formula, symmetry, functional, remark, calculated energy gap [eV], measured
Cu2NiSnS4, P1, HSE06 hybrid DFT, -, 1.01, "Cu2NiSnS4 (phase not stated): optical gap 1.35 eV (direct, Cu-rich and Ni-poor film, Tauc plot)"
NaMoO(P2O7), P212121, HSE06 hybrid DFT, -, 3.33, -
ZnGaAlS₄, I4̄, GW (G0W0@r2SCAN), -, 4.61, -
La₆Sb₅S, C2/m, r2SCAN+rVV10, -, 0.00, -
La₂Pt₄CuGa₃, P4̄m2, r2SCAN meta-GGA, -, 0.00, -
Hg₂GeSe, Pmn2₁, HSE06 hybrid DFT, -, 0.00, -
EuPtH₆, R3̄m, HSE06 hybrid DFT, -, 1.53, -
ordered Ba₁.₅Ca₀.₅Si, Ibam, HSE06 hybrid DFT, -, 0.34, -
CeY2PuSe4, P2/m, HSE06 hybrid DFT, -, 0.00, -
K₃Pu₃VS₈, R3̄m, HSE06 hybrid DFT, -, 0.00, -
RbTmHgTe₃, Cmcm, HSE06 hybrid DFT, 4f levels left out, 1.62, -
Y6C2Se3S, C2/m, HSE06 hybrid DFT, -, 0.00, -
NaTmP₂O₇, C2, HSE06 hybrid DFT, 4f levels left out, 7.36, -
CoCr₃(PO₄)₆, P1, HSE06 hybrid DFT, -, 0.22, -
Ba₂Ti₄O₉F₂, C2/m, HSE06 hybrid DFT, -, 4.11, -
Li₅NiOF₅, P4/mmm, r2SCAN+U, -, 3.43, -
CaSiO3, P21/m, HSE06 hybrid DFT, -, 6.26, -
LaScS₂, R3m, HSE06 hybrid DFT, -, 0.00, -
TlHg2InBr4, P1, HSE06 hybrid DFT, -, 2.18, -
Sc₃TiTa₃N₈, R3̄m, HSE06 hybrid DFT, -, 0.00, -
NiIr₂, Pnma, HSE06 hybrid DFT, -, 0.00, -
TaOBrCl2, C2/m, HSE06 hybrid DFT, -, 3.79, -
β-LiAsSe₂, -, GW (G0W0@r2SCAN), -, 1.48, band gap 1.11 eV (powder)
C₄H₆N₂O, Fdd2, r2SCAN+rVV10, -, 4.17, -